First-principles data

tetragonal YPt₃P (P4mm) | hybrid DFT (HSE06) | DOS within ~0.2 eV of E_F 0.329 states/eV per atom | Voigt–Reuss–Hill shear modulus 78.69 GPa | aggregate Young's modulus Y (VRH) 206.6 GPa | elastic modulus C11 260.4 GPa | elastic modulus C12 145.2 GPa | elastic modulus C13 129.0 GPa
chalcopyrite CuBS₂, biaxially strained by +1.5% in the (100) plane | DFT (PBEsol) | mean atomic volume 14.0 Å³ per atom
orthorhombic Ti₂N₂O (Fmmm) | DFT (PBEsol) (remark: doubtful: it relaxed to a cell whose proportions differ from the given one's by over 8%) | orientationally averaged electronic relative permittivity ε_r,∞ 9.426 | long-wavelength refractive index n_∞ averaged over polarisation directions 3.070
trigonal Si₆GeC₅ (P31m), applied [11̄00]–[0001] shear of +1.5% | hybrid DFT (HSE06) | calculated band gap 2.24 eV
tetragonal GeSi₅C₆ (P4̄m2) | r2SCAN+D3(BJ) | formation enthalpy -0.26 eV atom⁻¹
monoclinic Cs₃Rb₃H₃BrCl₂ (Cm) | r2SCAN+D3(BJ)-ATM | static dielectric constant ε_0 6.3
Cs2AuCl (R-3m) | vdW-DF2 | bulk modulus B 12 GPa
tetragonal TaN (I4₁md), +2.4% equibiaxial strain in (001), other strain components zero | AK13 | calculated band gap 0.88 eV [expt.: unstrained TaN (ε, hexagonal, P-62m): band gap = 0 eV (a metal, no gap)]
delafossite PtCoO₂, applied [0001]–[112̄0] shear of +0.75% | DFT (PBEsol) | intrinsic resistivity at 300 K 3.8 μΩ-cm [expt.: unstrained PtCoO2 (delafossite 3R, R-3m): resistivity = 1.8 μΩ cm (single crystal, in the basal plane, 295 K, electrical transport)]
AlP (P42/mnm) | hybrid DFT (HSE06) | calculated lowest direct bandgap 2.582 eV [expt.: AlP (F-43m): smallest direct gap = 3.6 eV (298 K, at zone centre)]
monoclinic GaAl₂As₂Bi (Cm), lattice parameters set to GaAl₂As₂Sb values | GW (G₀W₀@HSE06) | calculated lowest direct bandgap 1.402 eV
orthorhombic ordered Sc₀.₄Ga₀.₄In₀.₂N (Immm) | hybrid DFT (HSE06) | mean atomic volume 10.8 Å³ per atom
monoclinic ordered Sn₀.₅Si₀.₅O₂ (P2/c) | PET-OMAD-S (machine-learned potential) (remark: without LO-TO splitting) | highest-frequency Γ mode without LO–TO splitting 823 cm⁻¹
Pb3SeTe2 (Immm) | hybrid DFT (HSE06) | distance from selenium to the furthest atom in its first coordination sphere 3.210 angstrom
tau-MnAl, +1% uniaxial deformation along [100] | r2SCAN+rVV10 | DOS within ~0.2 eV of E_F 0.510 states/eV per atom | avg. Fermi velocity v_F 5.306 10⁵ m/s | spin polarisation of the electronic states near the Fermi level -45.76 % | highest spin moment of any atom 2.849 Bohr magnetons | E(ε) − E(0) 0.950 meV atom⁻¹ | uniaxial stress σ (positive in tension) 2.093 GPa [expt.: unstrained MnAl (τ, P4/mmm): ordered moment = 1.94 μB (for Mn)]
trigonal Li₂TiF₆ (P3̄1m) | DD-PBE0 | calculated band gap 9.19 eV